Simulation summary

CaPb2SnTe4 in P2/m, +2.4% uniaxial strain along [001]
functional: HSE06
computed smallest direct gap: 0.905 eV
energy relative to the unstrained cell: 2.886 meV/atom
uniaxial stress, positive in tension: 1.160 GPa

YCu5 in F-43m
functional: optB86b-vdW
formation energy: -0.19 eV per atom

ZrPd3B in Pm-3m
functional: r2SCAN
density: 9.302 g/cm³
mean distance to the nearest neighbour: 2.285 Å
lattice constant a: 4.221 Å
mean distance from the Pd site to its 2 nearest neighbours: 2.111 Å

NbZn<sub>3</sub>Pt<sub>4</sub> in I4/mmm
functional: r2SCAN
volume: 14.9 Å³ per atom

Sr<sub>6</sub>SnO<sub>8</sub> in Fm-3m
functional: r2SCAN
hole mass (harmonic mean over directions): 1.327 m_e

Pd<sub>2</sub>InF<sub>8</sub> in C2/m, uniaxially strained by +0.5% along [010]
functional: r2SCAN
volume: 13.7 Å³ per atom

Hf<sub>3</sub>TaC in Pm-3m
functional: LDA+SOC
formation energy: -0.21 eV per atom

IrRuGe in P-62m
functional: HSE06
computed band gap: 0.00 eV

SrCu<sub>2</sub>SiAs in I4mm, lattice fixed to that of SrPd<sub>2</sub>SiAs
functional: PBEsol
density of states within about 0.2 eV of the Fermi level: 0.271 states/eV per atom
Drude plasma energy (mean over directions): 4.407 eV
Drude plasma energy (in the basal plane): 4.531 eV
Drude plasma energy (along c): 4.150 eV
resistivity times mean free path, ρλ (mean over directions): 18.55 10⁻¹⁶ Ω m²
resistivity times mean free path, ρλ (in the basal plane): 18.07 10⁻¹⁶ Ω m²

stannite Ag<sub>2</sub>ZnSiS<sub>4</sub>
functional: HSE06
computed band gap: 2.35 eV
lab value: Ag2ZnSiS4 (monoclinic, Pc): band gap = 3.28 eV (direct)

Rb<sub>3</sub>K<sub>3</sub>Hg<sub>3</sub>TeSe<sub>2</sub> in Imm2
functional: r2SCAN
volume: 34.8 Å³ per atom

HgTe (mercury(II) telluride) in P4<sub>2</sub>/mnm, (001) plane strained biaxially by +1.5%, remaining dimensions unchanged
functional: PBEsol
remark: without LO-TO splitting
highest zone-center phonon frequency: 131 cm⁻¹
lab value: HgTe (zinc blende, F-43m): highest zone-centre phonon = 116 cm⁻¹ (film, 1.5 K, resonant Raman scattering)

CsAuZnTe2 in Cmme
functional: SevenNet-0 (machine-learned potential)
lowest optical phonon at the zone centre (negative if imaginary): -25.96 cm⁻¹

TiRu<sub>7</sub> in Fm-3m
functional: HSE06
computed band gap: 0.00 eV

TiCu<sub>2</sub>Ge in P4/mmm
functional: SevenNet-l3i5 (machine-learned potential)
lowest optical phonon at the zone centre (negative if imaginary): 90.54 cm⁻¹

TiWB<sub>2</sub> in Amm2
functional: r2SCAN+rVV10
formation energy: -0.84 eV per atom